According to r2SCAN, AgNb$_{3}$Ta$_{2}$ [Cmmm, orthorhombic] has a B$_{0}$ of 177 GPa.
At the r2SCAN level, VCrCo6 [P-6m2] shows a B$_{0}$ of 286 GPa.
According to SevenNet-0 (machine-learned potential), IrFe$_{4}$Ti$_{5}$ [P4/mmm, tetragonal] has a B$_{0}$ of 183 GPa.
According to PBEsol, Ga$_{2}$In$_{2}$AsSb$_{3}$ [R-3m, rhombohedral] has a B$_{0}$ of 63 GPa.
At the MACE-MPA-0 (machine-learned potential) level, Cd$_{2}$Ni$_{3}$Cu$_{3}$ [Pmmm, orthorhombic] (fixed Pt$_{3}$Ni$_{3}$Cd$_{2}$ cell) shows a B$_{0}$ of 71 GPa.
At the r2SCAN level, MnHf$_{2}$ [I4/mmm, tetragonal] (fixed Ta$_{2}$Mn cell) shows a B$_{0}$ of 205 GPa.
According to N12, SnHgAg$_{2}$STe$_{3}$ [Cc, monoclinic] has a B$_{0}$ of 41 GPa.
At the PET-OMat-S (machine-learned potential) level, Ni$_{3}$Mo [P6$_{3}$/mmc, hexagonal] shows a B$_{0}$ of 225 GPa.
According to PET-OMat-S (machine-learned potential), InGa3AsSb3 [Amm2] has a B$_{0}$ of 45 GPa.
At the PBEsol level, SnInPtCa [Cmc2$_{1}$, orthorhombic] (under 2 GPa) shows a B$_{0}$ of 88 GPa.
At the MACE-MPA-0 (machine-learned potential) level, Zn$_{2}$Ge$_{3}$O$_{8}$ [C2/m, monoclinic] shows a B$_{0}$ of 137 GPa.
According to vdW-DF2, Al$_{2}$PtRu [P4/mmm, tetragonal] has a B$_{0}$ of 169 GPa.
At the SevenNet-0+D3(BJ) (machine-learned potential) level, Rb2ReF6 [P-3m1] (on the lattice of K2ReF6) shows a B$_{0}$ of 49 GPa.
At the PET-OMAD-S (machine-learned potential) level, WNb$_{3}$S$_{6}$ [R3, rhombohedral] shows a B$_{0}$ of 135 GPa.
At the PBEsol level, Sn$_{2}$ZrO$_{6}$ [P-31m, trigonal] shows a B$_{0}$ of 193 GPa.
According to PET-OMat-S (machine-learned potential), LiB$_{3}$S$_{5}$ [P1, triclinic] has a B$_{0}$ of 26 GPa.
At the SevenNet-l3i5 (machine-learned potential) level, Al$_{3}$Co$_{4}$Ti [I4/mmm, tetragonal] shows a B$_{0}$ of 165 GPa.
At the PBEsol level, AgScSrTe$_{3}$ [P2$_{1}$/m, monoclinic] shows a B$_{0}$ of 40 GPa.
At the vdW-DF2 level, B2 PuS shows a B$_{0}$ of 69 GPa. When PuS (Fm-3m) is measured, the bulk modulus is 119 GPa.
According to PBEsol, Na2ZnSnCl6 [R3] has a B$_{0}$ of 32 GPa.
According to rev-vdW-DF2, CaClI [C2/m, monoclinic] has a B$_{0}$ of 15 GPa.
According to PET-OMat-S (machine-learned potential), Ni$_{3}$Pt$_{4}$Mo [I4/mmm, tetragonal] has a B$_{0}$ of 226 GPa.
At the r²SCAN+D3(BJ) level, ZrS$_{2}$ [P6$_{3}$mc, hexagonal] (fixed ZrSe$_{2}$ cell) shows a B$_{0}$ of 16 GPa. When ZrS2 (P-3m1) is measured, the bulk modulus is 32.7 GPa (powder, synchrotron XRD without pressure medium).
According to MACE-MPA-0 (machine-learned potential), ScLiRb$_{2}$H$_{6}$ [Fm-3m, cubic] has a B$_{0}$ of 26 GPa.